DFT results

Crystal & Symmetry & Case & Method & Volume [Å³/atom] & experiment \\
\hline
Mo6AlPt & Pm-3 & 1 + 1 superlattice & PET-MAD-S 1.6 (machine-learned potential) & 15.3 & - \\
FePd3Pt4 & I4/mmm & - & SOGGA & 14.3 & - \\
Cu3Ni & I4/mmm & - & EAM (force field) & 11.6 & - \\
Co2GeMn2Si & P-6m2 & superlattice with a 1 + 1 repeat & MACE-MPA-0 (machine-learned potential) & 12.0 & - \\
Ba2FeRuO6 & Fm-3m & - & r2SCAN & 13.0 & - \\
MoCr2 & Fd-3m & - & optPBE-vdW & 13.2 & - \\
L12 Co3V & - & - & PBEsol & 10.4 & Co3V (P6/mmm): volume = 11.21 Å³/atom (diffraction) \\
AgIn2 & P63/mmc & - & r2SCAN & 22.5 & AgIn2 (I4/mcm): volume = 22.17 Å³/atom (diffraction) \\